Task: estimate the HSE06 momentum matrix elements and transition energies result for Li–O in GaN.
Answer: coefficient of radiative electron capture 0.327 10⁻¹³ cm³/s

Task: estimate the r2SCAN+rVV10 result for V2ThHgO8 [I-4m2].
Answer: formation energy -2.6 eV/atom

Q: What does r2SCAN+rVV10 give for AlTl2TeI3 [P21]?
A: The D_calc is 5.73 g/cc and the cohesive energy Ec is 2.83 eV/atom.

Q: What does PBE give for RuLa2 (100) [I4/mcm]?
A: The work function Φ is 2.5 eV.

Task: estimate the HSE06 result for SrNa2GeO4 [P-421c].
Answer: calculated electronic band gap 5.2 eV

Task: estimate the r2SCAN result for FeN [F-43m].
Answer: volume 11 Å3/atom
In experiments on FeN (F-43m), the volume is 9.99 Å³/atom (diffraction).

Q: What does r2SCAN give for rock-salt YSb?
A: The net magnetization is 0.0 Bohr magnetons per atom.

Q: What does PBEsol give for Au in Cu at 575 °C and +0.4 GPa (remark: positive pressure is hydrostatic tension)?
A: The solute–vacancy binding energy is 0.148 eV, the activation barrier for impurity exchange with a neighbouring vacancy is 0.810 eV and the relaxation volume per solute atom is 6.63 Å^3.

Q: What does HSE (25% exact exchange in Si, 33% in Ge) give for silicon containing 10^19.9 B atoms/cm³ and 10^16 P atoms/cm³, heat-treated at 600 °C following growth in a 10^−4 bar hydrogen ambient at 1200 °C?
A: The acceptor transition level relative to the VBM is 0.0283 eV.

Task: estimate the r2SCAN result for Ag2CrO5 [C2/m].
Answer: formation energy -0.9 eV/atom

Task: estimate the VASP (PBEsol with hybrid band edges) result for CuI, doped with 10^19 cm⁻³ Li, grown at 150 °C with anion share 0.85.
Answer: log10 of the p-type carrier density in 1/cm³ 18.58, acceptor transition level relative to the VBM 0.150 eV, log₁₀ of the charge carried by compensating defects in e per cm³ 15.43, base-10 logarithm of the equilibrium solubility in cm⁻³ 21.03 and thermodynamic supersaturation -0.171 eV

Task: estimate the r2SCAN result for CeLaSiI [P3m1] (remark: the magnetic order is undecided).
Answer: largest local moment 1.07 Bohr magnetons, volume magnetization μ0M 0.00 T, magnitude of the spin polarization at the Fermi level 0.0 % and ferromagnetic stabilization energy relative to the lowest competing magnetic order 0.0 meV per magnetic atom